DFT results

* Ag$_4$BaN$_2$ (#141): PBE formation energy 0.35 eV per atom
* paraelectric LiNbO$_3$, biaxially strained by -3% in the (0001) plane: PBEsol volume 10.2 Å³ per atom [expt.: unstrained LiNbO3 (R-3c): volume 10.29 Å³/atom (diffraction)]
* SnPtS$_2$Se$_2$ (#6), pressure: 4 GPa: PBE+D3(BJ) calculated band gap 0.00 eV
* Ti$_3$PdSi$_4$ (#6), biaxially strained by +2% in the (001) plane: PET-MAD-S 1.6 (machine-learned potential) volume 15.1 Å³ per atom
* HfWO$_5$ (#6): LDA (remark: doubtful: it includes the strain energy of another functional's geometry) formation energy -3.01 eV per atom
* CaF2-type NiSi$_2$: r2SCAN (remark: without LO-TO splitting) highest zone-center phonon frequency 334 cm⁻¹
* Fe$_2$Pt$_3$Ni$_3$ (#115): EAM (force field) bulk modulus 195 GPa
* Re$_3$SnC (#221): optB86b-vdW volume 14.3 Å³ per atom
* Ge$_5$C$_3$ (#215): PET-OMat-S (machine-learned potential) lowest optical phonon at the zone centre (negative if imaginary) 135.7 cm⁻¹
* rocksalt YSe (#225): PBEsol lattice constant a 5.692 Å, density 6.048 g/cm³, mean distance to the nearest neighbour 2.846 Å, shortest distance from Se to its first shell of neighbours 2.846 Å, longest distance from Se to its first shell of neighbours 2.846 Å [expt.: a = 5.711 Å (NaCl type, 298 K)]
* Rb3AuO2 (R-3c): PBE formation energy -0.98 eV per atom
* GaScAl$_2$O$_6$ (#51), Pmma ordering, 67% unlike pairs: HSEsol (remark: doubtful: it includes the strain energy of another functional's geometry) energy relative to the Imm2 order 14.69 meV/atom
* PbZnSeTe (#160): LDA calculated smallest direct gap 1.103 eV
* α-B (#166), +1.5% uniaxial deformation along [1-100]: PET-MAD-S 1.6 (machine-learned potential) volume 7.2 Å³ per atom [expt.: unstrained B (R-3m): volume 7.32 Å³/atom (diffraction)]
* Sb$_2$Te$_3$ (#166), (0001) biaxial strain, ε$_∥$ = +2%, ε$_⊥$ = 0: PBE+D3(BJ) (remark: without LO-TO splitting) highest zone-center phonon frequency 161 cm⁻¹ [expt.: unstrained Sb2Te3 (rhombohedral layered tetradymite type, R-3m): highest zone-centre phonon 165.3 cm⁻¹ (single crystal, 300 K, Raman spectroscopy)]
* SnSe$_2$ (#72): r2SCAN+D3(BJ) density 4.665 g/cm³, mean distance to the nearest neighbour 2.553 Å, lattice constant a 6.358 Å, lattice constant b 9.315 Å, lattice constant c 6.651 Å, mean distance from the Sn site to its 4 nearest neighbours 2.553 Å [expt.: SnSe2 (trigonal, P-3m1): density 6.01 g/cm³]